H4NiO2Cl2 in C2/m
functional: HSEsol
computed band gap: 4.17 eV

ZrSi2C2Sn in Imm2, on the lattice of GeSi2C2Sn
functional: optB88-vdW
computed band gap: 0.00 eV

sodium telluride in P63/mmc
functional: GW (G0W0 from PBE)
computed band gap: 2.01 eV

KYF4 in R-3m, +3% shear strain between [0001] and [1-100]
functional: HSE06@PBE
computed band gap: 9.22 eV

Ru2Ir5Co5 in P3m1, biaxially strained by -1.5% in the (0001) plane
functional: DFT-PBEsol
computed band gap: 0.00 eV

CuGaW2O8 in P2, -2.4% uniaxial strain along [001]
functional: DFT-PBE
computed band gap: 0.70 eV

InAlTe3 in Cm
functional: rSCAN
computed band gap: 0.00 eV

Mg2ZnO3 in Immm, under biaxial strain of +2% in the (010) plane, other dimensions fixed
functional: HSE06@PBE
computed band gap: 4.16 eV

Ni2ReSn in Fm-3m
functional: DFT-PBEsol
computed band gap: 0.00 eV

Li2TaVO6 in R-3, in the Li2TaPO6 lattice
functional: DFT-PBEsol
computed band gap: 1.39 eV

zirconium silicate in F-43m, in the GeSiO4 lattice
functional: PBE0@PBE
computed band gap: 7.41 eV
observed: unstrained ZrSiO4 (phase not stated): band gap 6.5 eV (approximate)

BiScO3 in P4mm
functional: hybrid DFT (HSE06)
computed band gap: 2.27 eV

HfSiC2 in P63mc
functional: HSE06@PBE
computed band gap: 1.69 eV

GeSi3C3Sn in P3m1, at 6 GPa
functional: DFT (LDA)
computed band gap: 0.00 eV

InS in P-6m2, on the lattice of InSe
functional: HSE06@PBE
computed band gap: 1.03 eV
observed: unstrained InS (orthorhombic, Pnnm): band gap 2.07 eV (4.2 K)

Y2ScInN4 in R3m, +2.25% shear, axes [1-100] and [0001]
functional: DFT-PBEsol
computed band gap: 0.75 eV

AgFeC2O6 in R-3, uniaxial [0001] strain of -1%
functional: PBE0
remark: not the ground state
computed band gap: 3.09 eV

Cd2ZnSe3 in I-4m2
functional: DFT (LDA)
computed band gap: 0.34 eV
observed: Cd2ZnSe3 (alloy, P63mc): band gap 1.99 eV (295 K, photoluminescence)

skutterudite cobalt triantimonide
functional: optB88-vdW
remark: doubtful: the gap is so narrow that the bands may be crossed or inverted
computed band gap: 0.11 eV
observed: band gap 0.03 eV (skutterudite, ultraviolet photoemission spectroscopy)

Cd5SeTe4 in I-4, +4.5% uniaxial strain along [110]
functional: HSE06@PBE
computed band gap: 1.29 eV
observed: unstrained Cd5SeTe4 (alloy, F-43m): band gap 1.43 eV (photoluminescence)

aluminum niobate in P-4m2
functional: GW (G0W0 from PBE)
computed band gap: 3.46 eV

In2SeS in R3m, under biaxial strain of +1.5% in the (0001) plane, other dimensions fixed
functional: PBE+D3(BJ)
computed band gap: 0.30 eV

TiSSe, sheet, uniaxial ΔL/L0 = +1.5% along the in-plane direction orthogonal to a shortest lattice vector
functional: GFN1-xTB (tight binding)
remark: doubtful: so small a gap may close between the k-points
computed band gap: 0.05 eV

Cd3SeTe2 in P3m1, uniaxial [0001] strain of +2%
functional: HSE06@PBE
computed band gap: 0.83 eV

10H-zinc sulfide, biaxially strained by +1.5% in the (0001) plane
functional: HSE06@PBE
computed band gap: 3.23 eV
observed: unstrained ZnS (phase not stated): band gap 3.8 eV (298 K)

WMoSe2Te2 in P-6m2, uniaxial [1-100] strain of +1.5%
functional: LAK
computed band gap: 0.57 eV

Mo2S3Te, sheet, in-plane εxx = εyy = -1.5%
functional: HSE06@PBE
computed band gap: 1.96 eV

MgHgS2 in R3m, uniaxial [11-20] strain of -2.4%
functional: HSE06@PBE
computed band gap: 1.72 eV

Zn4Te3S in Cm, uniaxial [010] strain of +2%
functional: HSE06@PBE
computed band gap: 1.44 eV

Li2HfWO6 in C2
functional: DFT-PBE
computed band gap: 3.45 eV

Pd2TeSeS2, sheet, in-plane εxx = εyy = +2%
functional: DFT-PBEsol
computed band gap: 0.90 eV

cobalt(II) bromide, sheet
functional: hybrid DFT (HSE06)
computed band gap: 3.24 eV